First-principles data

PBE0 run on orthorhombic KNbO3 (remark: doubtful: the cell may not be fully relaxed) finished: calculated band gap = 4.1 eV
r2SCAN0 run on Rb2PbCl6 (Fm-3m, #225) finished: calculated band gap = 3.2 eV
DFT-PBEsol run on GeSSe (C2, #5), ordered variant in C2 finished: calculated band gap = 1.7 eV
DFT-PBE run on WTaIr2Co4 (Amm2) finished: calculated band gap = 0.0 eV
DFT-PBE run on MgSiO3 (C2/m, #12) finished: calculated band gap = 4.6 eV [measured: MgSiO3 (enstatite, Pbca): band gap 8.8 eV (300 K, normal-incidence specular reflectance)]
GW (G₀W₀@PBEsol) run on WMoS4 (P-6m2) finished: calculated band gap = 1.4 eV [measured: WMoS4 (alloy, P63/mmc): band gap 1.4 eV (photoluminescence at ambient conditions)]
rVV10 run on NbMo3SSe7 (P3m1) finished: calculated band gap = 0.0 eV
GW (G₀W₀@PBE) run on alpha-cristobalite-like CO2 finished: calculated band gap = 9.7 eV
DFT-r2SCAN run on GaAlN2 (R3m), R3m order with 50% unlike pairs finished: calculated band gap = 3.2 eV
HSE06@PBE run on γ-Ge3N4 (Fd-3m) finished: calculated band gap = 3.4 eV
HSE06@PBE run on MgZn2O3 (P3m1, #156), ordering with P3m1 symmetry, 33% of pairs unlike finished: calculated band gap = 3.1 eV [measured: MgZn2O3 (alloy, P63mc): band gap 3.99 eV (film, optical transmission)]
DFT-PBEsol run on InBi (P4/nmm, #129), +2.4% uniaxial deformation along [001], cell otherwise fixed finished: calculated band gap = 0.0 eV
DFT-PBE run on HfVO4 (P2_1, #4), under biaxial strain of +3% in the (010) plane finished: calculated band gap = 0.0 eV
revPBE+D3(BJ) run on AgZnF3 (Cmcm, #63), under 16 GPa pressure finished: calculated band gap = 1.4 eV
GW (G₀W₀@PBE) run on AlBN2 (P3m1, #156) finished: calculated band gap = 5.6 eV
HSE06@PBE run on pseudocubic CdIn2Se4, [110], [001] shear strain component = +4.5% finished: calculated band gap = 1.6 eV [measured: unstrained CdIn2Se4 (P-42m): band gap 1.55 eV (photocurrent spectral response in a photoelectrochemical cell)]
DFT-PBE run on WMo2Re2S10, nanosheet, strained +3.6% along both in-plane axes finished: calculated band gap = 0.5 eV
DFT-PBEsol run on Sn2Ge2SeTe3 (Cm, #8) finished: calculated band gap = 0.1 eV
DFT-PBEsol run on La4ZrSi2O12 (R-3), -0.8% biaxial strain in the (0001) plane finished: calculated band gap = 3.9 eV
DFT-HSE06 run on ZrGeSi2N4O2 (P1, #1) finished: calculated band gap = 4.7 eV
PBE0 run on orthorhombic SrSnO3 (Pnma), +2% uniaxial strain along [010] finished: calculated band gap = 3.8 eV [measured: unstrained SrSnO3 (perovskite, Pnma): optical gap 4.06 eV]
SCAN run on Sr2AlTaO6 (P4/mmm, #123) finished: calculated band gap = 1.4 eV
r2SCANh run on seifertite (SiO2) (Pbcn) finished: calculated band gap = 7.6 eV [measured: SiO2 (phase not stated): band gap 9.0 eV (indirect)]
HSE06@PBE run on CaAl2HfO6 (R32, #155), under 5 GPa pressure finished: calculated band gap = 5.9 eV